NbWTaSi6 (niobium tungsten tantalum silicide) in Fmm2 / MACE-MPA-0 (machine-learned potential) / incompressibility: 234 GPa
intermetallic IrCu3 in Fm-3m, in the CoCu3 lattice / PBE (remark: without LO-TO splitting) / ω_max(Γ): 250 cm-1
Hf2TiMoSi4 (hafnium titanium molybdenum silicide) in Pmmm, pressurized to 12 GPa / r²SCAN / theoretical E_g: 0.0 eV
Al2Ga2SbAs3 in Amm2, ε_[010] = +1.5%, uniaxial / PET-OMat-S (machine-learned potential) / average volume per atom: 25 A^3/atom
intermetallic CoPt in Pm-3m / PW91 (remark: without LO-TO splitting) / ω_max(Γ): 191 cm-1
TaZr2NbSi4 in Pmmm / LAK / near-Fermi-level density of states (DOS, window half-width ≈ 0.2 eV): 0.427 states/eV per atom
CaCu5-type Co5Gd, -4.5% [0001] uniaxial strain, lateral dimensions fixed / PBE / near-Fermi-level density of states (DOS, window half-width ≈ 0.2 eV): 1.671 states/eV per atom / spin polarization near the Fermi level: -74.44 % / largest single-site spin moment (m_max): 6.639 μB / E(ε) − E(0): 24.87 meV atom⁻¹ / uniaxial stress (+ tensile, − compressive): -13.21 GPa
InTlAsBr in Fmmm, +3% biaxial strain in (001), no Poisson relaxation / PET-MAD-S 1.6 (machine-learned potential) / E(ε) − E(0): 9.793 meV atom⁻¹ / average in-plane stress (σ_xx + σ_yy)/2 (tensile > 0): 1.658 GPa
VNbO4 (vanadium niobium oxide) in I-4m2 / HSEsol / total magnetic moment per atom: 0.3 μB/atom
Sc2Se2Te, nanosheet / r²SCAN (remark: doubtful) / CBM depth below vacuum: 4.9 eV
rock-salt scandium monosulphide in Fm-3m / r²SCAN (remark: without LO-TO splitting) / ω_max(Γ): 315 cm-1
Ca2TiSiO6 in P4/mmm / PBEsol (remark: doubtful: it includes the strain energy of another functional's geometry) / formation enthalpy: -3.1 eV atom⁻¹
InGa6AlN8 in P-42m / HSE06@PBE / theoretical E_g: 2.6 eV
L10 platinum manganese, +3% biaxial strain in (001), no Poisson relaxation / PBE (remark: doubtful: the run may have ended in a false, metastable or unconverged electronic or spin state) / near-Fermi-level density of states (DOS, window half-width ≈ 0.4 eV): 0.425 states/eV per atom / largest single-site spin moment (m_max): 4.230 μB / E(ε) − E(0): 25.32 meV atom⁻¹ / average in-plane stress (σ_xx + σ_yy)/2 (tensile > 0): 8.396 GPa; vs expt.: unstrained MnPt (P4/mmm): ordered moment = 4.3 μB (for Mn, atomically ordered)
indium(III) phosphide in R-3m / GFN1-xTB (tight binding) / average volume per atom: 28 A^3/atom; vs expt.: InP (F-43m): volume = 25.41 Å³/atom (diffraction)
ThO2 in Fm-3m / PBE0 / theoretical minimum direct band gap: 7.058 eV; vs expt.: band gap = 5.75 eV
Mn3PtN in R-3m, +2% biaxial strain in the (10-10) plane / LDA / total magnetic moment per atom: 0.0 μB/atom
InGaAl5As7 (indium gallium aluminum arsenide) in Cm / PBE0@PBE / theoretical E_g: 2.4 eV
half-Heusler NiTiGe in F-43m / PBEsol / elastic modulus C44: 99.92 GPa / Poisson's ratio ν_H in the Hill approximation: 0.262 / longitudinal sound velocity v_l (polycrystalline): 6.421 km/s / polycrystalline transverse sound velocity: 3.644 km/s / Debye temperature from elastic constants: 493.9 K
LaYAl2O6 in I-42m, -1.5% biaxial strain in the (001) plane / r²SCAN / lattice parameter a: 5.193 Å / c: 7.637 Å / density ρ: 6.092 g/cm^3 / mean NN distance: 1.988 Å / d_min(Al–first shell): 1.872 Å / distance from Al to its farthest first-shell neighbor: 1.909 Å
vacancy-ordered double perovskite cesium hexachloropalladate in Fm-3m / GW (G₀W₀@PBE) / theoretical E_g: 3.9 eV
CdZnV2O7 (cadmium zinc vanadium oxide) in C2 / PET-OMat-S (machine-learned potential) / wavenumber of the lowest-lying optical phonon at the Brillouin zone centre (negative if imaginary): 42.30 cm-1
cubic rubidium germanium triiodide, pressurized to 1.5 GPa / PBE / theoretical minimum direct band gap: 0.323 eV
germanium monoselenide, nanosheet / PBE / IP: 4.5 eV
cubic perovskite YAlO3 in Pm-3m / optB86b-vdW / conduction-band effective mass: 0.46 m_e
In2Ga2AlN5 (indium gallium aluminum nitride) in C2221 / HSE06@PBE / theoretical minimum direct band gap: 1.646 eV
VTiSi2 in P21/m / PBEsol / average volume per atom: 14 A^3/atom
Ru2Nb3N5 in R-3m / r²SCAN+D3(BJ)-ATM / near-Fermi-level density of states (DOS, window half-width ≈ 0.2 eV): 0.291 states/eV per atom
Ga2S2Te in I41md, +1.6% isotropic strain within the (001) plane / PBEsol / conduction-band effective mass: 0.40 m_e
SnLa2N2S2 in P-6m2 / r²SCAN / average volume per atom: 21 A^3/atom
Sn6SSe2Te3 in C2/m / PET-OMAD-S (machine-learned potential) / average volume per atom: 28 A^3/atom
B8N7P in Pm / PBEsol / average volume per atom: 7 A^3/atom